{"compound": "VW2", "space_group": "Fmmm, no. 69", "system": "under biaxial strain of +1.6% in the (001) plane", "method": "GGA-PBEsol", "a-axis length [angstrom]": 3.149, "b lattice parameter [angstrom]": 4.500, "c [angstrom]": 12.80, "theoretical density [g/cc]": 15.33, "mean nearest-neighbour (NN) spacing [angstrom]": 2.620, "shortest center-to-vertex distance in the W coordination polyhedron [angstrom]": 2.620}
{"compound": "Cd2Au2O5", "space_group": "P-3m1", "method": "PBE+D3(BJ)", "a-axis length [angstrom]": 3.421, "c [angstrom]": 11.58, "theoretical density [g/cc]": 9.884, "mean nearest-neighbour (NN) spacing [angstrom]": 2.258}
{"compound": "TaNi2", "space_group": "I4/mmm, no. 139", "system": "pressure: 15 GPa", "measured": "TaNi2 (I4/mmm) at ambient pressure: a = 3.16, c = 7.95 Å (diffraction)", "method": "GGA-PBEsol", "a-axis length [angstrom]": 3.073, "c [angstrom]": 7.669, "theoretical density [g/cc]": 13.68, "mean nearest-neighbour (NN) spacing [angstrom]": 2.516, "shortest center-to-vertex distance in the Ta coordination polyhedron [angstrom]": 2.526, "maximum first-shell bond length around tantalum [angstrom]": 2.546}
{"compound": "cubic perovskite lead metastannate", "space_group": "Pm-3m, no. 221", "system": "starting from the Pm-3m structure", "measured": "PbSnO3 (phase not stated): density 8.1 g/cm³", "method": "GGA-PBEsol", "a-axis length [angstrom]": 4.075, "theoretical density [g/cc]": 9.174, "mean nearest-neighbour (NN) spacing [angstrom]": 2.206, "minimum distance from Pb to any other atom [angstrom]": 2.882}
{"compound": "MgZn2O3", "space_group": "Imm2, no. 44", "system": "under biaxial strain of +1% in the (001) plane", "method": "GGA-PBE", "a-axis length [angstrom]": 3.310, "b lattice parameter [angstrom]": 9.897, "c [angstrom]": 4.529, "theoretical density [g/cc]": 4.545, "mean nearest-neighbour (NN) spacing [angstrom]": 1.994, "shortest center-to-vertex distance in the Mg coordination polyhedron [angstrom]": 1.984}
{"compound": "WMo", "space_group": "Cmmm", "system": "+1.5% biaxial strain in the (010) plane", "method": "LDA", "a-axis length [angstrom]": 3.176, "b lattice parameter [angstrom]": 4.364, "c [angstrom]": 4.499, "theoretical density [g/cc]": 14.90, "mean nearest-neighbour (NN) spacing [angstrom]": 2.699, "shortest center-to-vertex distance in the Mo coordination polyhedron [angstrom]": 2.699}
{"compound": "NaLaZr2O6", "space_group": "I-42m, no. 121", "system": "under biaxial strain of -1% in the (001) plane", "method": "GGA-PBE", "a-axis length [angstrom]": 5.669, "c [angstrom]": 8.421, "theoretical density [g/cc]": 5.404, "mean nearest-neighbour (NN) spacing [angstrom]": 2.183, "shortest center-to-vertex distance in the Na coordination polyhedron [angstrom]": 2.675, "maximum first-shell bond length around sodium [angstrom]": 2.834}
{"compound": "ordered W0.5Mo0.5Te2", "space_group": "Pm, no. 6", "method": "PBE+D3(BJ)", "a-axis length [angstrom]": 6.294, "b lattice parameter [angstrom]": 3.475, "c [angstrom]": 13.31, "theoretical density [g/cc]": 9.015, "mean nearest-neighbour (NN) spacing [angstrom]": 2.730, "∠(a, c) of the conventional cell [deg]": 90.32}
{"compound": "Nb5P6", "space_group": "P63/mcm, no. 193", "system": "under biaxial strain of +1.5% in the (0001) plane", "method": "GGA-PBEsol", "a-axis length [angstrom]": 6.098, "c [angstrom]": 11.38, "theoretical density [g/cc]": 5.891, "mean nearest-neighbour (NN) spacing [angstrom]": 2.496, "shortest center-to-vertex distance in the Nb coordination polyhedron [angstrom]": 2.496, "maximum first-shell bond length around niobium [angstrom]": 2.576}
{"compound": "hcp zinc metal", "space_group": "P63/mmc, no. 194", "system": "+1% strain applied along the [0001] axis", "measured": "unstrained Zn (P63/mmc): density 7130 kg/m³ (293 K); unstrained Zn (hcp, P63/mmc): a = 2.66, c = 4.95 Å", "method": "GGA-PBEsol", "a-axis length [angstrom]": 2.607, "c [angstrom]": 4.845, "theoretical density [g/cc]": 7.613, "mean nearest-neighbour (NN) spacing [angstrom]": 2.607, "shortest center-to-vertex distance in the Zn coordination polyhedron [angstrom]": 2.607, "maximum first-shell bond length around zinc [angstrom]": 2.852}
{"compound": "ordered Cd0.5Zn0.5Se0.5S0.5", "space_group": "Pmm2, no. 25", "system": "under biaxial strain of -3% in the (001) plane", "method": "GGA-PBE", "a-axis length [angstrom]": 3.953, "b lattice parameter [angstrom]": 4.000, "c [angstrom]": 6.100, "theoretical density [g/cc]": 4.973, "mean nearest-neighbour (NN) spacing [angstrom]": 2.442, "shortest center-to-vertex distance in the Zn coordination polyhedron [angstrom]": 2.375}
{"compound": "ScPb2TaO6", "space_group": "Amm2", "system": "-1% biaxial strain in the (001) plane", "method": "GGA-PBE", "a-axis length [angstrom]": 8.089, "b lattice parameter [angstrom]": 5.789, "c [angstrom]": 5.997, "theoretical density [g/cc]": 8.708, "mean nearest-neighbour (NN) spacing [angstrom]": 2.051, "shortest center-to-vertex distance in the Pb coordination polyhedron [angstrom]": 2.430}
{"compound": "HFeO2", "space_group": "Pnma, no. 62", "measured": "HFeO2 (goethite, Pnma): density 4.28 g/cm³ (specific gravity)", "method": "GGA-PBEsol", "a-axis length [angstrom]": 9.486, "b lattice parameter [angstrom]": 2.788, "c [angstrom]": 4.324, "theoretical density [g/cc]": 5.161, "mean nearest-neighbour (NN) spacing [angstrom]": 1.356, "minimum distance from Fe to any other atom [angstrom]": 1.870}
{"compound": "dibismuth tritelluride", "system": "two-dimensional (2D) nanosheet", "method": "r²SCAN", "a-axis length [angstrom]": 4.405, "mean nearest-neighbour (NN) spacing [angstrom]": 3.106, "height difference Δz between the highest and lowest atoms [angstrom]": 7.538}
{"compound": "RuCu9Al2", "space_group": "P-3m1, no. 164", "system": "pressure: 7.5 GPa", "method": "r²SCAN", "a-axis length [angstrom]": 4.036, "c [angstrom]": 9.885, "theoretical density [g/cc]": 8.655, "mean nearest-neighbour (NN) spacing [angstrom]": 2.440, "shortest center-to-vertex distance in the Cu coordination polyhedron [angstrom]": 2.416, "maximum first-shell bond length around copper [angstrom]": 2.860}
{"compound": "Bi2FeAlO6", "space_group": "R-3, no. 148", "system": "under biaxial strain of +2% in the (0001) plane", "method": "GGA-PBE", "a-axis length [angstrom]": 5.692, "c [angstrom]": 13.20, "theoretical density [g/cc]": 8.029, "mean nearest-neighbour (NN) spacing [angstrom]": 2.060, "shortest center-to-vertex distance in the O coordination polyhedron [angstrom]": 1.953, "maximum first-shell bond length around oxygen [angstrom]": 2.100}
{"compound": "Sn", "space_group": "Pm-3m", "method": "GGA-PBEsol", "a-axis length [angstrom]": 3.034}
{"compound": "Si2CN4", "space_group": "Aea2", "system": "-1.2% biaxial strain in the (001) plane", "measured": "Si2CN4 (Aea2): a = 5.44, b = 13.58, c = 4.81 Å (powder, diffraction, on the paper's own axes)", "method": "GGA-PBEsol", "a-axis length [angstrom]": 5.442, "b lattice parameter [angstrom]": 13.84, "c [angstrom]": 4.887, "theoretical density [g/cc]": 2.241, "mean nearest-neighbour (NN) spacing [angstrom]": 1.493, "shortest center-to-vertex distance in the Si coordination polyhedron [angstrom]": 1.689}
{"compound": "copper monoxide", "space_group": "P42/mmc, no. 131", "measured": "CuO (monoclinic, C2/c): density 6.4 g/cm³ (298 K)", "method": "GGA-PBE", "a-axis length [angstrom]": 2.949, "c [angstrom]": 5.151, "theoretical density [g/cc]": 5.898, "mean nearest-neighbour (NN) spacing [angstrom]": 1.958, "shortest center-to-vertex distance in the O coordination polyhedron [angstrom]": 1.958, "maximum first-shell bond length around oxygen [angstrom]": 1.958}
{"compound": "ditantalum pentoxide", "space_group": "Pbam, no. 55", "measured": "Ta2O5 (phase not stated): density 8.02 g/cm³", "method": "LDA", "a-axis length [angstrom]": 5.638, "b lattice parameter [angstrom]": 11.71, "c [angstrom]": 3.533, "theoretical density [g/cc]": 6.291, "mean nearest-neighbour (NN) spacing [angstrom]": 1.857, "shortest center-to-vertex distance in the Ta coordination polyhedron [angstrom]": 1.816}
{"compound": "RhPtO4", "space_group": "Cmmm, no. 65", "method": "GGA-PBEsol", "a-axis length [angstrom]": 6.338, "b lattice parameter [angstrom]": 6.379, "c [angstrom]": 3.128, "theoretical density [g/cc]": 9.507, "mean nearest-neighbour (NN) spacing [angstrom]": 1.960, "shortest center-to-vertex distance in the Rh coordination polyhedron [angstrom]": 1.956}
{"compound": "NbSSe", "space_group": "P63mc, no. 186", "system": "pressure: 1 GPa", "method": "r2SCAN+D3(BJ)", "a-axis length [angstrom]": 3.381, "c [angstrom]": 12.36, "theoretical density [g/cc]": 5.533, "mean nearest-neighbour (NN) spacing [angstrom]": 2.506, "average Nb-site bond length (6 nearest neighbors) [angstrom]": 2.529}
{"compound": "La2NiSiS6", "space_group": "P4/mmm, no. 123", "system": "pressure: 10 GPa", "method": "GGA-PBEsol", "a-axis length [angstrom]": 4.409, "c [angstrom]": 8.774, "theoretical density [g/cc]": 5.423, "mean nearest-neighbour (NN) spacing [angstrom]": 2.364, "shortest center-to-vertex distance in the S coordination polyhedron [angstrom]": 2.190, "maximum first-shell bond length around sulfur [angstrom]": 2.204}
{"compound": "VSeO4", "space_group": "P21/c", "system": "no spin", "measured": "VSeO4 (P21/c): a = 4.017, b = 9.788, c = 8.001 Å (on the paper's own axes)", "method": "r²SCAN", "remark": "doubtful", "a-axis length [angstrom]": 3.926}